Calculated properties

Au1 C1 K1 (Cmcm)
functional: DFT (r2SCAN)
volume: 24.7 Å³ per atom

Ag4 Al3 Mg8 Te16 Zn1 (P-4m2)
functional: DFT (r2SCAN)
formation energy per atom: -0.70 eV per atom

Ni2 Sc1 Tb2 (R-3)
functional: DFT (r2SCAN)
remark: 4f levels left out
calculated E_g: 0.00 eV

Ca2 Li2 Mg1 N4 Si1 (C2/m)
functional: DFT (r2SCAN)
volumetric mass density: 2.93 g/cc
E_coh: 4.34 eV per atom

Al4 Ga1 P5 (P2_1)
functional: hybrid DFT (HSE06)
calculated E_g: 2.53 eV

S4 Ta1 Tl3 (I-43m)
functional: DD-r²SCANH with spin-orbit coupling
calculated E_g: 3.16 eV
lab value: band gap = 2.7 eV (optical absorption edge)

Ba2 Nb1 O6 Rh1 (Fm-3m), K at the Ba position
functional: r²SCAN, against HSE06's band edges
dopant acceptor ionisation energy from the valence-band edge: 0.29 eV
min(E_T − E_V, E_C − E_T) for the deepest defect level: 0.29 eV

Y4Pt2BrCl (P4/mmm)
functional: DFT (PBEsol)
formation energy per atom: -1.11 eV per atom

(001) N6 Sn2 Ti9 Zn6 surface (P-1)
functional: DFT (r2SCAN)
electron work function: 4.73 eV

Pd7PtIn2Al2 (Pm), (001) surface
functional: r²SCAN+rVV10
surface energy σ: 1.71 J/m²

Li3GaC3 (P-3m1)
functional: r²SCAN+rVV10
formation energy per atom: -0.05 eV per atom

Ca5Te4S (R-3m)
functional: r²SCAN+rVV10
volumetric mass density: 4.11 g/cc
formation energy with respect to competing phases: 33 meV atom⁻¹
E_coh: 4.42 eV per atom